Simulation summary

Crystal, Space group, Case, Functional, Remark, Result, expt.
tetragonal ThPt2, I4/mmm, -, PET-OMat-S (machine-learned potential), -, atomic volume 21 Å³ per atom, -
monoclinic Fe2Pd8Ag (100) surface, C2/m, thickness t = 6.6 Å, DFT-PBEsol, -, N(E) within ~0.2 eV of EF 0.759 states/eV per atom; spin polarisation of the electronic states near the Fermi level -31.72 %, -
orthorhombic Zn3Se2Te, Imm2, "arsenic substitutional on selenium (As(Se)), sublattice concentration 1/10", PET-OMAD-S (machine-learned potential), -, substitution energy 1.6 eV, -
orthorhombic Cs2Cu2SSe (010) surface, Amm2, thickness t = 8.0 Å, hybrid DFT (HSE06), -, average nearest-neighbor distance ⟨dNN⟩ 2.569 angstrom; slab thickness between the outermost nuclei 5.671 angstrom; shortest interatomic distance 2.159 angstrom, -
tetragonal Ti2VC3, I4/mmm, "nitrogen substitutional on carbon (N(C)) (next to 5 Ti and 1 V), 6.67% N-doped", BEEF-vdW, -, N(E) within ~0.4 eV of EF 0.404 states/eV per atom, -
tetragonal MgZrSb (001) surface, I4/mmm, thickness t = 14.7 Å, DFT (r2SCAN), -, specific surface energy 0.6 J/m², -
B2 SmTl, -, -, DFT (r2SCAN), -, N(E) within ~0.4 eV of EF 2.514 states/eV per atom; spin polarisation of the electronic states near the Fermi level 79.63 %; maximum spin magnetic moment on a single atom 5.740 μB, -
orthorhombic Li2B2S5, Cmcm, "silicon substitutional on boron (Si(B)), sublattice concentration 1/8", DFT (r2SCAN), -, total magnetic moment per cell 1 μB; maximum spin magnetic moment on a single atom 0.275 μB, -
orthorhombic Zr3SnN, Cmcm, -, DFT-PBEsol, without LO-TO splitting, highest phonon wavenumber at q = 0 (without LO–TO splitting) 521 cm^-1, -
rhombohedral PbSnSe2, R3m, "atomically thin sheet, 2 monolayers", LAK, doubtful, work function Φ 5.3 eV, -
monoclinic Tl2Pb2Se3 (110) surface, C2/m, thickness t = 4.1 Å, GAM, doubtful: it includes the strain energy of another functional's geometry, specific surface energy 0.2 J/m², -
hexagonal FePdNi, P-6m2, -, DFT (r2SCAN), -, magnetic moment per atom 1.4 Bohr magnetons per atom, -
tetragonal Cs2InCl5, P4/mmm, -, DFT (r2SCAN), -, a-axis lattice constant 7.460 angstrom; length of lattice vector c 5.192 angstrom, -
trigonal Zr6VSb2, P31m, "neutral missing zirconium atom (Va(Zr)) (11-fold site), 27-atom supercell, referenced to the pure elements", DFT (r2SCAN), -, defect formation enthalpy ΔHf 2.8 eV, -
D019 trititanium aluminide, -, "palladium substitutional on aluminum (Pd(Al)), sublattice concentration 1/6", vdW-DF-C09, doubtful: it includes the strain energy of another functional's geometry, substitution energy 0.5 eV, -
MgSc4RuGa2, R-3m, "neutral Sc vacancy (14-fold site), 32-atom cell", DFT (r2SCAN), -, N(E) within ~0.4 eV of EF 0.461 states/eV per atom, -
Ga2S2Te, I41md, "Bi substituting for Te, 1 in 8", DD-r²SCANH, -, calculated widest band gap in the vicinity of the Fermi level 2.249 eV; calculated HOMO-LUMO gap 2.249 eV; total magnetic moment per cell 1 μB; maximum spin magnetic moment on a single atom 0.417 μB, -
BaPd8P2, C2/m, "neutral Pd vacancy (site 3 of 4), 33-atom cell", rev-vdW-DF2, -, N(E) within ~0.4 eV of EF 0.448 states/eV per atom, -
hexagonal VPd3, P63/mmc, "platinum substitutional on palladium (Pt(Pd)), sublattice concentration 1/18", PBEsol+DMFT, -, highest long-lived on-site d-electron moment in the paramagnetic (PM) phase 1.455 μB; largest instantaneous d-shell magnetic moment 2.337 μB, -
Mn2FeSn3, Cmmm, "Al substituting for Sn (site 1 of 2), 1 in 18", DFT (r2SCAN), -, a-axis lattice constant 5.481 angstrom; lattice parameter b 9.247 angstrom; length of lattice vector c 4.561 angstrom; average bond length at the dopant site (6 nearest neighbors) 2.650 angstrom; volumetric strain based on volume per atom -1.017 %, -
monoclinic Zn3STeSe, Cc, -, M06, -, calculated band gap 2.7 eV, -
rhombohedral GaAlBi2, R3m, "neutral missing bismuth atom (v(Bi)) (next to 3 Al and 1 Ga), 28-atom supercell, referenced to the pure elements", DFT (LDA), doubtful: it includes the strain energy of another functional's geometry, defect formation enthalpy ΔHf 2.7 eV, -
tetragonal Ag5Al, P4/mmm, "neutral silver-on-aluminum antisite (Ag(Al)), supercell of 24 atoms, under silver-rich conditions", r²SCAN+D3(BJ)-ATM, -, defect formation enthalpy ΔHf 0.0 eV, -
cubic WPbO4, P213, "bismuth substitutional on tungsten (Bi(W)), sublattice concentration 1/4", hybrid DFT (HSE06), doubtful, calculated widest band gap in the vicinity of the Fermi level 2.107 eV, undoped WPbO4 (I41/a): optical gap 4.2 eV (room-temperature reflectance maximum)
CaPd4Au8, C2/m, -, DFT (LDA), -, N(E) within ~0.4 eV of EF 0.401 states/eV per atom, -
monoclinic barium pyrovanadate (110) surface, C2/m, thickness t = 18.5 Å, vdW-DF3-opt2, doubtful: it includes the strain energy of another functional's geometry, specific surface energy 0.5 J/m², -
monoclinic Na2SrThTe4, P2/m, "sulfur substitutional on tellurium (S(Te)) (next to 3 Na, 1 Sr and 2 Th), sublattice concentration 1/16", DFT (r2SCAN), -, substitution energy -0.9 eV, -
tetragonal ScZrRh2, P4/mmm, "hafnium substitutional on scandium (Hf(Sc)), sublattice concentration 1/8", vdW-DF2, -, substitution energy 0.4 eV, -
trigonal InAl4BAs6, P3m1, "tin substitutional on indium (Sn(In)), sublattice concentration 1/4", hybrid DFT (HSE06), -, substitution energy 1.2 eV, -
Ba5CaMg4, P4/mmm, "(101) surface, 4.2 Å film", DFT (r2SCAN), -, average nearest-neighbor distance ⟨dNN⟩ 3.544 angstrom; slab thickness between the outermost nuclei 3.734 angstrom; shortest interatomic distance 3.118 angstrom, -
orthorhombic Hf2TaMoSi2, Pmc21, -, HISS, -, calculated band gap 0.0 eV, -
hexagonal Nb4SnC2S, P-6m2, -, DFT-PBEsol, without LO-TO splitting, highest phonon wavenumber at q = 0 (without LO–TO splitting) 661 cm^-1, -